| Compound | Symmetry | System | measured | Functional | Remark | Result |
|---|---|---|---|---|---|---|
| ScPtSn | P-62c, no. 190 | - | volume 19.13 Å³/atom (diffraction) | DFT-PBE | - | mean atomic volume 20 A^3/atom |
| KCr2F6 | F222, no. 22 | - | - | r2SCAN+U | - | ρ_calc 2.77 g/cm³; decomposition energy (negative if stable) 76 meV atom⁻¹ |
| Al3O3N | Pm-3m, no. 221 | - | - | r2SCAN+rVV10 | - | calculated minimum direct band gap 6.63 eV |
| NdNbN2 | Fd-3m, no. 227 | - | - | DFT-PBE | 4f moments left out | net magnetic moment μ 0.0 μB/atom |
| AlCrO4H2 | P-3m1, no. 164 | - | - | r2SCAN+rVV10 | - | ρ_calc 3.78 g/cm³; decomposition energy (negative if stable) 39 meV atom⁻¹; atomisation energy per atom 5.17 eV per atom |
| Li2FeGaO4 | Pc, no. 7 | - | - | r2SCAN+U | - | calculated minimum direct band gap 3.48 eV |
| SmSI | Pca21, no. 29 | - | SmSI (rhombohedral, R-3m): density 5.27 g/cm³ (X-ray density) | DFT-PBE | - | ρ_calc 5.67 g/cm³; decomposition energy (negative if stable) 51 meV atom⁻¹ |
| Ba2LaReO6 | I4/m, no. 87 | - | - | DFT-r2SCAN | - | ρ_calc 7.29 g/cm³; decomposition energy (negative if stable) 31 meV atom⁻¹; atomisation energy per atom 6.08 eV per atom; D(EF) 0.27 per eV per atom |
| lanthanum chromium triantimonide | Pbcm, no. 57 | - | - | r2SCAN+rVV10 | - | formation energy per atom -0.7 eV per atom |
| tin dibromide | I41/amd, no. 141 | - | - | r2SCAN+rVV10 | - | net magnetic moment μ 0.0 μB/atom |
| La2Be2O5 | C2/c | - | - | DFT-r2SCAN | - | mean atomic volume 11 A^3/atom |
| Li2CuNbO4 | Cmcm, no. 63 | spin polarization neglected | - | DFT-r2SCAN | - | mean atomic volume 12 A^3/atom |
| Li5Nd4LuSe2S8 | R-3m, no. 166 | - | - | DFT-r2SCAN | - | ρ_calc 4.49 g/cm³; decomposition energy (negative if stable) 29 meV atom⁻¹ |
| OsAsTe | P21212, no. 18 | - | - | DFT-r2SCAN | - | formation energy per atom -0.2 eV per atom |
| KTlCl4 | I41/a | - | - | r2SCAN+rVV10 | - | formation energy per atom -1.4 eV per atom |
| Eu8Bi4H2O | I4/mmm, no. 139 | - | - | r2SCAN+U, with Eu²⁺ and U = 5 eV | - | energy gap Eg including the 4f states at the r2SCAN+U level 0.09 eV |
| MoCoB | Pnma, no. 62 | - | - | DFT-PBE | - | ρ_calc 8.96 g/cm³; decomposition energy (negative if stable) -31 meV atom⁻¹; atomisation energy per atom 6.31 eV per atom; D(EF) 0.31 per eV per atom |
| TiVS2 | P-6m2, no. 187 | - | - | DFT-r2SCAN | - | formation energy per atom -1.3 eV per atom |
| Ni2O2(OH) | C2/m, no. 12 | - | - | r2SCAN+U | - | ρ_calc 5.20 g/cm³; decomposition energy (negative if stable) 1 meV atom⁻¹ |
| VCO3 | R-3c, no. 167 | transition: Curie | - | r2SCAN+U fit to orders, Monte Carlo | - | Curie temperature from energy mapping 11 K |
| CsGeH3 | P21/m, no. 11 | - | - | DFT-HSE06 | - | calculated minimum direct band gap 3.37 eV |
| MnNiP | P-62m | - | - | DFT-r2SCAN | - | ρ_calc 6.79 g/cm³; decomposition energy (negative if stable) -56 meV atom⁻¹; atomisation energy per atom 4.39 eV per atom; D(EF) 0.26 per eV per atom |
| brownmillerite-type Ca2CoAlO5 | - | - | - | r2SCAN+U | - | magnitude of the spin polarisation P at the Fermi energy 97 % |
| Ba3Cu2Te4 | I-42d, no. 122 | - | - | DFT-PBE | - | formation energy per atom -1.1 eV per atom |
| Rb2K2IrO4 | C2/m | - | - | DFT-r2SCAN | - | net magnetic moment μ 0.0 μB/atom |
| RbLiLu2O4 | Amm2, no. 38 | - | - | r2SCANh | - | formation energy per atom -3.0 eV per atom |
| sodium orthophosphate | Pmn21, no. 31 | - | - | DFT-r2SCAN | - | net magnetic moment μ 0.0 μB/atom |
| SiPH6I | Pmn21, no. 31 | - | - | r2SCAN+D4 | - | net magnetic moment μ 0.0 μB/atom |
| LiMn2F6 | C2/c, no. 15 | - | - | DFT-r2SCAN | - | mean atomic volume 11 A^3/atom |
| FeCo2Ni | Pm-3m, no. 221 | - | - | DFT-r2SCAN | - | net magnetic moment μ 1.8 μB/atom |
| Na2BeSiO4 | Pc, no. 7 | - | - | DFT-r2SCAN | - | net magnetic moment μ 0.0 μB/atom |
| LaGdAl2O6 | R32 | - | - | DFT-r2SCAN | - | ρ_calc 6.97 g/cm³; decomposition energy (negative if stable) 16 meV atom⁻¹; atomisation energy per atom 6.80 eV per atom |